crystal; symmetry; system; method; remark; result; experiment
AlBNSb; Pmm2; -; PBE; -; "density of states within about 0.2 eV of the Fermi level 0.292 states/eV per atom; mean Fermi velocity 6.533 10⁵ m/s"; -
silica; P3_121, trigonal; +3.6% (0001) biaxial strain, out-of-plane dimension fixed; PBEsol; without LO-TO splitting; highest zone-center phonon 1148 cm-1; unstrained SiO2 (P3221): highest zone-centre phonon 1157 cm⁻¹ (1.5 K, infrared reflectivity fit)
CrNbSe4; -; two-dimensional structure, in-plane εxx = εyy = -1.2%; PBEsol; -; "density of states within about 0.2 eV of the Fermi level 0.453 states/eV per atom; spin polarisation near the Fermi level 6.78 %; largest spin moment on one atom 2.207 μB; energy relative to the unstrained cell 2.934 meV/atom; mean in-plane stress, positive in tension -1.029 N/m"; -
PtAg2H2; Immm, orthorhombic; -; PET-MAD-S 1.6 (machine-learned potential); -; lowest optical phonon at the zone centre (negative if imaginary) -31.96 cm⁻¹; -
CaCu3V4O12; C2/m, monoclinic; -; r²SCAN; -; largest spin moment on one atom 0.880 μB; -
HgAg6Cl8; Fm-3m, cubic; -; GFN1-xTB (tight binding); -; bulk modulus 52 GPa; -
cesium lead iodide dibromide; P4/mmm, tetragonal; -; LDA; -; lowest optical phonon at the zone centre (negative if imaginary) -36.44 cm⁻¹; -
InGaNSb; R3m, rhombohedral; -; PBE; -; volume 22.5 Å³/atom; -
aluminum nitride; P6_3/mmc, hexagonal; -; r²SCAN+rVV10; -; calculated smallest direct gap 6.149 eV; AlN (F-43m): smallest direct gap 5.93 eV (film, spectroscopic ellipsometry)
Pb2SnTiO6; P4mm; -; PBE; -; elastic Debye temperature 287.3 K; -
Mg3PdCo8; P-4m2, tetragonal; -; SevenNet-l3i5 (machine-learned potential); -; elastic constant C44 64.20 GPa; -
manganese chromite; F-43m, cubic; -1% equibiaxial strain in (001); PBEsol; -; "largest spin moment on one atom 3.786 μB; energy relative to the unstrained cell 1.449 meV/atom; mean in-plane stress, positive in tension -2.252 GPa"; -
GeSiCSn; P3m1, trigonal; -; r²SCAN; doubtful: it includes the strain energy of another functional's geometry; formation energy 0.36 eV/atom; -
Hf2VPtSi4; Pm, monoclinic; [100] axis strained uniaxially by +2%; LDA; -; density of states within about 0.2 eV of the Fermi level 0.536 states/eV per atom; -
Cu2NF; P-4m2, tetragonal; -; r²SCAN; -; "density of states within about 0.2 eV of the Fermi level 0.327 states/eV per atom; mean Fermi velocity 3.543 10⁵ m/s"; -
Ta2NbN3; P3, trigonal; -; PW91; doubtful: it includes the strain energy of another functional's geometry; formation energy -1.21 eV/atom; -